Computed values

LDA predicts that a two-dimensional crystal of gamma-gallium selenide (1 layer) (remark: doubtful: it includes the strain energy of another functional's geometry) has a formation energy per atom of -0.50 eV per atom.
rigid-ion Morse (force field) gives ordered Sn₀.₅Si₀.₃₇₅Ge₀.₁₂₅O₂ (No. 25) a maximum zone-centre vibrational frequency of the computational cell of 983.7 cm-1.
HSE06 predicts that a two-dimensional crystal of copper indium telluride (No. 115) (2 layers) has a calculated electronic band gap of 1.28 eV. Experiment gives bulk CuInTe2 (I-42d) a band gap of 0.96 eV.
PBEsol gives the (100) surface of β-NaFeO2-type zinc germanium nitride (8.2 Å film) a calculated electronic band gap of 1.18 eV. Experimentally, bulk ZnGeN2 (Pna21) has a band gap of 3.2 eV (powder, diffuse reflectance at room temperature).
r2SCAN gives ordered Ge₀.₂₅Si₀.₇₅ (No. 12) a bulk modulus of 91 GPa.
rev-vdW-DF2 gives a two-dimensional crystal of Hf₃SSe₅ (No. 146) (1 layer) a hole effective mass (harmonic mean over directions) of 0.189 m_0.
LDA predicts that a neutral carbon monovacancy in Ti₂CN (No. 166) (28-atom cell) has a D(E) averaged from about 0.4 eV below to about 0.4 eV above EF of 0.309 states/eV per atom.
MACE-MPA-0 (machine-learned potential) gives a neutral silicon monovacancy (next to 4 Ge) in Ge₂Si (No. 156) (36-atom cell, Si-rich) a formation enthalpy of 2.05 eV.
LDA gives a two-dimensional crystal of alpha-tin selenide (No. 62) (2 layers) a CBM effective mass of 0.14 m_0.
PET-OMAD-S (machine-learned potential) gives rocksalt gallium arsenide (No. 225) a bulk modulus of 76 GPa. Measurements on GaAs (zincblende, F-43m) find a bulk modulus of 75.5 GPa (300 K).
PBE predicts that the (100) surface of In₂GaP₃ (indium gallium phosphide) (No. 119) (4.0 Å film) has an E_vac − E_CBM of 3.63 eV.
PBEsol predicts that intermetallic PdNi (No. 12) has a total magnetic moment per atom of 0.52 Bohr magnetons per atom.
PBEsol+SOC predicts that the (11-20) surface of ScNb (P-6m2) (4.6 Å film) has a D(E) averaged from about 0.2 eV below to about 0.2 eV above EF of 1.634 states/eV per atom.
PBE predicts that neutral phosphorus on the aluminum site in ordered AlP₀.₅As₀.₅ (No. 115) (32-atom cell, from the pure elements) has a formation enthalpy of 2.76 eV.
r2SCAN predicts that the (110) surface of RuIrSi2 (P4/mmm) (10.5 Å film) has a work function of 4.80 eV.
PBE predicts that a neutral V vacancy in VMoN2 (P63/mmc) (32-atom cell) (remark: doubtful) has a net μ_spin per cell of 2.039 μB.